First-principles data

| formula | symmetry | case | measured | method | remark | theoretical smallest direct gap [eV] |
|---|---|---|---|---|---|---|
| rock-salt magnesium selenide(001) surface | Fm-3m | 16.3 Å film | bulk MgSe (zincblende, F-43m): band gap = 4.0 eV | PBE | - | 2.109 |
| Sn3ZnO4 | I4mm | sheet, 1 layer | - | PBE0@PBE | - | 4.242 |
| cesium triiodide (CsI3) | Pnma | (001) facet, 15.1 Å film | bulk CsI3 (Pnma): band gap = 1.79 eV (single crystal) | HSE06@PBE | - | 2.790 |
| calcium chloride (CaCl2) | Fm-3m | (110) facet, 9.4 Å film | bulk CaCl2 (Pnnm): band gap = 10.5 eV (single crystal, XPS and quantum yield) | HSEsol | - | 5.808 |
| MgI2O6 | P3 | sheet, 1 layer | - | HSEsol | - | 4.273 |
| ordered Mg0.5Zn0.5O(001) surface | I41/amd | 4.3 Å film | Mg0.5Zn0.5O (alloy, P63mc): band gap = 4.5 eV (film) | PBEsol | - | 2.647 |
| BSbO4(100) surface | I-4 | 12.0 Å film | - | HSE06@PBE | - | 4.439 |
| disilicon dinitride oxide (Si2N2O) | - | (110) film, about 9 Å thick, with Sb for the outermost N | - | PBE | - | 1.733 |
| antimony triselenide (Sb2Se3) | Pnma | sheet, 2 layers | bulk Sb2Se3 (Pnma): smallest direct gap = 1.22 eV | HSE03 | - | 1.220 |
| ZrSSe | P3m1 | sheet, 1 layer | - | rSCAN | - | 1.536 |
| Ca3BN3 | P4/mmm | (110) surface, 5.1 Å film | - | HSE06@PBE | - | 1.904 |
| Al4PAs3 | Cm | (010) surface, 6.0 Å film | - | HSE06@PBE | - | 1.014 |
| ordered Si0.5Ge0.5(11-20) surface | R-3m | 6.0 Å film, hydrogen-capped | - | GLLB-SC | - | 2.172 |
| 2H-silicon carbide(11-20) surface | P63mc | 9.2 Å film, hydrogen-capped | bulk SiC (3C, F-43m): smallest direct gap = 5.8 eV (X5v-X1c critical point transition, assigned with band calculation, reflectivity) | HSE06@PBE | - | 3.815 |
| ordered Si0.5Ge0.5O2 | Cmmm | - | - | HSE06@PBE | - | 4.527 |
| MgPbSSe(11-20) surface | R3m | 6.1 Å film | - | HSE06 | - | 1.447 |
| CsCl | - | (110) film, about 14 Å thick | - | PBE0+D3(BJ)-ATM | - | 6.227 |
| alpha-cesium hydrogen difluoride(100) surface | I4/mcm | 6.1 Å film | - | HSE06@PBE | - | 8.387 |
| zinc sulphide (ZnS) | P42/mnm | (001) facet, 7.6 Å film | bulk ZnS (β, F-43m): band gap = 3.54 eV (300 K) | PBE | - | 2.660 |
| hexagonal-diamond germanium(10-10) surface | - | 6.9 Å film, hydrogen-capped | - | PBEsol | - | 0.941 |
| ordered Sn0.5Si0.5C | P63mc | - | - | HSE06 | - | 3.072 |
| β-Li2SO4 | P21/c | (001) surface, 7.9 Å film | - | PBEsol | - | 5.859 |
| Cd2MgSe3(100) surface | I-4m2 | 10.7 Å film | - | HSE06@PBE | - | 2.455 |
| GaAlBAs3(11-20) surface | P3m1 | 7.7 Å film | - | HSE06@PBE | - | 1.667 |
| MoSeTe | Pnma | - | - | HSE06 | - | 1.474 |
| CaLaAlO4(100) surface | I4mm | 3.7 Å film | - | HSE06@PBE | - | 4.633 |
| ordered SnSe1.25S0.75 | Cm | sheet, 1 layer | - | PBE | - | 0.857 |
| boron arsenide (BAs) | P63/mmc | sheet, 1 layer | bulk BAs (zinc blende, F-43m): smallest direct gap = 4.12 eV (300 K, spectroscopic ellipsometry) | vdW-DF-cx | - | 0.787 |
| Mg3Zn2O5 | Immm | (001) surface, 7.5 Å film | - | PBE0@PBE | - | 3.379 |
| Ga2AlAs2Sb(100) surface | I-4m2 | 6.3 Å film | - | MS2 | doubtful: the gap is so narrow that the bands may be crossed or inverted | 0.739 |
| SnGe2SeTe2 | P3m1 | (11-20) surface, 6.3 Å film | - | PBEsol | - | 0.786 |
| BiSb3Se3Te3 | Pm | sheet, 2 layers | - | HSE06@PBE | - | 0.689 |